First-principles data

Ba3InS4Cl (#140), cell and ions relaxed in r2SCAN+rVV10
functional: QSGW
calculated Eg (direct): 5.25 eV

HgF (I4/mmm)
functional: SCAN
a-axis lattice constant: 3.673 Å
unit-cell edge length c: 10.909 Å
lab value: a = 3.66, c = 10.9 Å (calomel type (D3_1))

rock-salt KCl (Fm-3m)
functional: revPBE
a-axis lattice constant: 6.552 Å
lab value: a = 6.28 Å (298 K, x-ray diffraction)

defect chalcopyrite HgGa2S4
functional: r²SCAN
a-axis lattice constant: 5.588 Å
unit-cell edge length c: 10.260 Å
lab value: a = 5.507, c = 10.23 Å (defect chalcopyrite, 298 K)

tetragonal Na3SbS4 (#114)
functional: RPBE
a-axis lattice constant: 7.406 Å
unit-cell edge length c: 7.610 Å
lab value: a = 7.163, c = 7.295 Å (tetragonal, synchrotron powder XRD)

chalcopyrite CdGeAs2 (I-42d)
functional: r2SCANh
calculated Eg (direct): 0.58 eV
lab value: band gap 0.53 eV (0 K)

PbFeO(BO3) (#62)
functional: BEEF-vdW
a-axis lattice constant: 6.884 Å
b-axis lattice constant: 6.040 Å
unit-cell edge length c: 8.790 Å
lab value: a = 6.984, b = 5.974, c = 8.345 Å (diffraction, on the paper's own axes)

RbPSe6 (#29)
functional: AM05
calculated Eg (direct): 1.95 eV

Li3NiCoMnO6 (#5)
functional: revPBE+D3
remark: the highest of several in any direction
Γ-point LO phonon wavenumber: 642 cm^-1

defect chalcopyrite ZnGa2Se4
functional: rev-vdW-DF2
a-axis lattice constant: 5.559 Å
unit-cell edge length c: 10.969 Å
lab value: a = 5.496, c = 10.99 Å (defect chalcopyrite, 298 K, structure uncertain)

spinel FeV2O4
functional: r2SCAN0
local spin moment on Fe: 3.41 μB
local spin moment on V: 1.57 μB
lab value: ordered moment 0.85 μB (spinel, for V)

BiTeCl (P63mc), on the r2SCAN+rVV10 structure
functional: CAM-B3LYP
calculated electronic band gap: 4.12 eV
lab value: band gap 0.77 eV (an absorption edge that doping may raise slightly, at 5 K, by infrared transmission, on thin flakes)

rhombohedral Sb (#166)
functional: MS2, Reuss's bound, as under hydrostatic pressure
K0: 47 GPa
lab value: bulk modulus 39.8 GPa

PbAlO(BO3) (#62)
functional: HSEsol
atomic volume: 11.3 Å³ per atom
lab value: volume 11.33 Å³/atom (diffraction)

Ba3Bi2TeO9 (#165)
functional: r2SCAN+D3
atomic volume: 16.3 Å³ per atom
lab value: volume 16.41 Å³/atom (diffraction)

Ba3MgSb2O9 (P63/mmc)
functional: r2SCANh
calculated Eg (direct): 4.82 eV